MgP₂PbSe₆ [R3, no. 146]; r2SCAN+rVV10; cell volume per atom: 26.1 A^3/atom
Ca₂GdNaTe₄ [I4/mmm, no. 139]; r²SCAN; cell volume per atom: 32.1 A^3/atom
Na2CuFeO4 [R-3m]; r2SCAN+U; cell volume per atom: 10.3 A^3/atom
Cd₃Hf₂O₇ [Cmc2₁, no. 36]; HSE06; cell volume per atom: 12.9 A^3/atom
OH2Br2 [P21]; optB86b-vdW; cell volume per atom: 18.8 A^3/atom
CdRbSb [P6₃/mmc, no. 194]; HSEsol; cell volume per atom: 36.2 A^3/atom
Nb2CrB6 [P6/mmm], no spin; r²SCAN; cell volume per atom: 8.6 A^3/atom
Ba₂O₇Se₂ [P1̄, no. 2]; r²SCAN; cell volume per atom: 17.5 A^3/atom
InO₃V [R3c, no. 161]; r2SCAN+U; cell volume per atom: 11.3 A^3/atom
CdI2-type H₂O₂Zn; r2SCAN+rVV10; cell volume per atom: 7.9 A^3/atom [observed: H2O2Zn (P212121): volume = 10.72 Å³/atom (298 K, diffraction)]
Ta₃W₂ [I4/mmm, no. 139]; GGA-PBEsol; cell volume per atom: 16.7 A^3/atom
CaCu₃Ir₄O₁₂ [Im3̄, no. 204]; r²SCAN; cell volume per atom: 10.4 A^3/atom
Cl₃Ga [C2/m, no. 12]; r2SCAN+D4; cell volume per atom: 29.1 A^3/atom [observed: volume = 29.31 Å³/atom (diffraction)]
Au3IrI6 [R-3]; r2SCAN+rVV10; cell volume per atom: 31.6 A^3/atom
Br₂Eu₃GeS₄ [P31m, no. 157]; r2SCAN+rVV10; cell volume per atom: 28.8 A^3/atom
Ge₆Mn₆Zr [P6/mmm, no. 191]; r²SCAN; cell volume per atom: 14.1 A^3/atom [observed: volume = 14.27 Å³/atom (diffraction)]
Eu₂O₂S [P3̄m1, no. 164]; r²SCAN; cell volume per atom: 17.6 A^3/atom
AlBeLi₂NaS₄ [C2/m, no. 12]; r2SCANh; cell volume per atom: 19.0 A^3/atom
CoGa3O6 [P-1]; r2SCAN+U; cell volume per atom: 10.6 A^3/atom
UNBr [P4/nmm]; r2SCAN+rVV10; cell volume per atom: 20.0 A^3/atom [observed: volume = 20.61 Å³/atom (diffraction)]
O₆RbTaW [Ima2, no. 46]; r²SCAN; cell volume per atom: 15.6 A^3/atom
spinel Cr₂MnO₄; r2SCAN+U; cell volume per atom: 10.8 A^3/atom [observed: volume = 10.72 Å³/atom (diffraction)]
Cl₅CsSn₂ [I4/mcm, no. 140]; GGA-PBE; cell volume per atom: 33.1 A^3/atom [observed: volume = 30.91 Å³/atom (diffraction)]
C2H4O2Se [P-1]; r2SCAN+D4; cell volume per atom: 11.3 A^3/atom
Cs2NiGaO4 [I-4]; r2SCAN+U; cell volume per atom: 17.7 A^3/atom
RbTl5S3 [Cm]; r2SCAN+rVV10; cell volume per atom: 30.5 A^3/atom
LiNa₂O₄P [Pna2₁, no. 33]; r²SCAN; cell volume per atom: 11.9 A^3/atom
AuC₃HgN₃Tl [C2/m, no. 12]; r2SCAN+rVV10; cell volume per atom: 18.9 A^3/atom
SnYb [P4/mmm, no. 123]; r²SCAN; cell volume per atom: 26.4 A^3/atom [observed: volume = 27.06 Å³/atom (diffraction)]
BrClSn [Pnma, no. 62]; GGA-PBE; cell volume per atom: 36.9 A^3/atom
BiCrCl6 [R3]; r2SCAN+rVV10; cell volume per atom: 26.1 A^3/atom
AlGaPt [P4/mbm, no. 127]; r²SCAN; cell volume per atom: 16.9 A^3/atom